Computed values

crystal  space group  case  method  calculated band gap [eV]  lab value
cristobalite-type BPO4  I-4  -  GW (G0W0 from r2SCAN)  11.25  -
Li2AuCl3  R-3m  -  r2SCAN+rVV10  3.27  -
NaGeN  P6_3mc, hexagonal  -  PBE  1.48  -
hexagonal NiSe  P63/mmc  -  r²SCAN  0.22  -
TlBCl4  P-1  -  r2SCAN+rVV10  2.74  -
wurtzite BeO  P63mc  -  DD-r2SCANH  11.73  band gap = 10.6 eV (wurtzite)
Ba2AsI2  C2/m, monoclinic  start: r²SCAN  GW (G0W0 from r2SCAN)  2.03  -
Pt3Cd  I4/mmm, tetragonal  -  r²SCAN  0.00  -
Rb2AgRhBr6  P-3m1  -  HSE06  2.20  -
Tl2Cu2SnS4  C222, orthorhombic  -  HSEsol  1.51  Tl2Cu2SnS4 (orthorhombic): band gap = 1.4 eV
Cu2GaAlTe4  I-4  -  HSE06  1.59  Cu2GaAlTe4 (alloy, I-42d): band gap = 1.65 eV (film, optical absorption)
Fe2O3  P-1  -  r²SCAN  0.76  Fe2O3 (α): band gap = 2.2 eV (n-type)
Sr2NCl  R-3m  -  HSE06  2.92  -
TlPH4I4  I41/a  -  HSE06+D3  2.09  -
TiVO3  R3c  -  PBE  0.29  -
Ca2BN2(N3)  R-3m  -  HSE06  3.85  -
TlFeO3  P6_3/mmc, hexagonal  -  HSE06  1.79  -
KCdBr3  R3c  -  HSE06  2.70  -
Au2HfCl4F2  Fmmm, orthorhombic  -  HSE06  1.77  -
Bi2GaTe2Br5  P-1, triclinic  -  r2SCAN+rVV10  1.13  -
LaTeBr  P4/nmm, tetragonal  -  HSE06  1.14  -
Cs2CeAt6  C2/m, monoclinic  -  r2SCAN+rVV10  0.71  -
ThSeS  P2_1/c, monoclinic  -  HSE06  2.64  -
In3Sb2As  I-4m2, tetragonal  -  HSE06  0.20  -